Computed values

formula  symmetry  system  theory  result  observed
RuSmSi  P4/nmm  +0.8% biaxial strain parallel to (001)  PBEsol  density of states within about 0.2 eV of the Fermi level 3.685 states/eV per atom; spin polarisation near the Fermi level 91.57 %; largest spin moment on one atom 5.496 μB; energy relative to the unstrained cell 1.348 meV/atom; mean in-plane stress, positive in tension 1.558 GPa  -
ordered Ta0.5Nb0.5S2  P-6m2  +2.4% biaxial strain parallel to (0001)  rev-vdW-DF2  volume 19.5 Å³ per atom  -
rutile germanium dioxide  P42/mnm  -  HSE06  calculated band gap 3.54 eV  band gap = 4.6 eV (rutile, single crystal, spectroscopic ellipsometry)
ordered W0.75Mo0.25SeTe  Pmm2  +3% biaxial strain parallel to (010)  PBE0@PBE  calculated smallest direct gap 1.857 eV  -
ThIrCd  P-62m  -  LDA  density of states within about 0.2 eV of the Fermi level 0.757 states/eV per atom  -
WCrSi4  Cmmm  -  PBEsol  volume 12.6 Å³ per atom  -
orthorhombic silicon disulfide  Ibam  -  LDA  calculated smallest direct gap 2.892 eV  -
MnI2O6  P21  -  PBE+U  lattice constant a 5.680 Å; lattice constant b 5.433 Å; lattice constant c 9.677 Å; β of the conventional cell 90.50 °  a = 11.247, b = 5.045, c = 11.246 Å (single crystal, single-crystal X-ray diffraction, on the paper's own axes)